intermetallic CsGa<sub>7</sub> (No. 166), uniaxial strain ε = -1.5% along [1-100] by PBEsol -> lattice parameter c 28.89 Å, density 5.651 g cm⁻³, avg. NN distance r<sub>NN</sub> 2.711 Å, distance from gallium to the closest atom in its first coordination shell 2.541 Å, maximum first-shell Ga–neighbour separation r<sub>max</sub> 2.843 Å, mean transverse strain ε<sub>trans</sub> 0.388 %; vs experiment: unstrained CsGa7 (R-3m): a = 6.62, c = 29.045 Å
Na3AsP2H18 (P-3m1), -1.5% biaxial strain in the (10-10) plane by PBE -> lattice parameter c 5.998 Å, density 1.695 g cm⁻³, avg. NN distance r<sub>NN</sub> 1.655 Å, distance from arsenic to the closest atom in its first coordination shell 1.633 Å, maximum first-shell As–neighbour separation r<sub>max</sub> 1.634 Å
gallium aluminum oxide (GaAlO<sub>3</sub>) (No. 155), -2.4% (11-20) biaxial strain by PBEsol -> lattice parameter c 25.89 Å, density 5.421 g cm⁻³, avg. NN distance r<sub>NN</sub> 1.861 Å, distance from gallium to the closest atom in its first coordination shell 1.872 Å, maximum first-shell Ga–neighbour separation r<sub>max</sub> 2.084 Å, lattice strain Δd/d<sub>0</sub> of the (11-20) planes 1.718 %
ScGe2SbTe5 (P3m1), +1% biaxial strain in the (10-10) plane by rev-vdW-DF2 -> lattice parameter c 17.22 Å, density 5.934 g cm⁻³, avg. NN distance r<sub>NN</sub> 2.927 Å, distance from antimony to the closest atom in its first coordination shell 2.969 Å, maximum first-shell Sb–neighbour separation r<sub>max</sub> 3.277 Å, lattice strain Δd/d<sub>0</sub> of the (10-10) planes -0.641 %
copper lead tin telluride (Cu<sub>2</sub>PbSnTe<sub>4</sub>) (No. 82), +0.8% (100) biaxial strain by PBEsol -> lattice parameter c 12.64 Å, density 6.262 g cm⁻³, avg. NN distance r<sub>NN</sub> 2.655 Å, distance from tin to the closest atom in its first coordination shell 2.868 Å, maximum first-shell Sn–neighbour separation r<sub>max</sub> 2.878 Å, lattice strain Δd/d<sub>0</sub> of the (100) planes -1.327 %
Cr<sub>2</sub>Ag<sub>6</sub>O<sub>8</sub>BrCl (No. 99), uniaxial strain ε = -1% along [100] by LDA -> lattice parameter c 5.228 Å, density 6.191 g cm⁻³, avg. NN distance r<sub>NN</sub> 1.988 Å, distance from bromine to the closest atom in its first coordination shell 2.518 Å, maximum first-shell Br–neighbour separation r<sub>max</sub> 2.710 Å, mean transverse strain ε<sub>trans</sub> 0.446 %
zirconium silicide (ZrSi) (No. 194), -1.6% (0001) biaxial strain by PBEsol -> lattice parameter c 6.900 Å, density 5.030 g cm⁻³, avg. NN distance r<sub>NN</sub> 2.715 Å, distance from silicon to the closest atom in its first coordination shell 2.715 Å, maximum first-shell Si–neighbour separation r<sub>max</sub> 2.715 Å, lattice strain Δd/d<sub>0</sub> of the (0001) planes 1.436 %; vs experiment: unstrained ZrSi (B27, Pnma): density = 5.69 g/cm³ (calculated from X-ray cell)
YSeH (P-6m2), +2.4% uniaxial strain along [11-20] by PBEsol -> lattice parameter c 3.832 Å, density 5.781 g cm⁻³, avg. NN distance r<sub>NN</sub> 2.419 Å, distance from hydrogen to the closest atom in its first coordination shell 2.185 Å, maximum first-shell H–neighbour separation r<sub>max</sub> 2.219 Å, mean transverse strain ε<sub>trans</sub> -0.461 %; vs experiment: unstrained YSeH (P-6m2): c = 3.888 Å